DFT results

Compound & Space group & Method & Volume [A^3/atom] & observed \\
\hline
AcNpO4 & C2/c & r²SCAN+U & 15.7 & - \\
Rb₂CrNpS₄ & P2/m & r²SCAN+rVV10 & 25.0 & - \\
CrRh₅Zn₂ & I4/mmm & DFT (r2SCAN) & 13.5 & - \\
LiMn(PO₄)₂ & P1̄ & r²SCAN+U & 10.4 & - \\
NaTl (sodium thallide) & P6₃/mmc & DFT (r2SCAN) & 29.6 & NaTl (Fd-3m): volume = 26.19 Å³/atom (diffraction) \\
K₂Ag₄Se₃ & C2/m & DFT (r2SCAN) & 25.1 & volume = 24.69 Å³/atom (diffraction) \\
KC₂N₃ (potassium dicyanamide) & P2₁/c & DFT (r2SCAN) & 15.2 & volume = 17.37 Å³/atom (diffraction) \\
Ba₃Sn₁₁ & Immm & DFT (r2SCAN) & 32.1 & - \\
SrGaO(BO3) & Pbam & DFT (r2SCAN) & 14.7 & SrGaO(BO3) (Pccn): volume = 14.18 Å³/atom (diffraction) \\
Rb₂K₃O₃ & Cm & r²SCAN+rVV10 & 28.3 & - \\
Ba₂Pd₂Bi & C2/c & r²SCAN+rVV10 & 28.1 & - \\
La2Au4AlGe3 & P-4m2 & DFT (r2SCAN) & 20.9 & - \\
Y₂RuRh & P4/mmm & DFT (r2SCAN) & 19.7 & - \\
Cs₂SrUSe₄ & P2/m & r²SCAN+rVV10 & 34.7 & - \\
Ti₂VZn & P4/mmm & DFT (r2SCAN) & 15.7 & - \\
Ra₂HgSn & Fm3̄m & DFT (r2SCAN) & 40.8 & - \\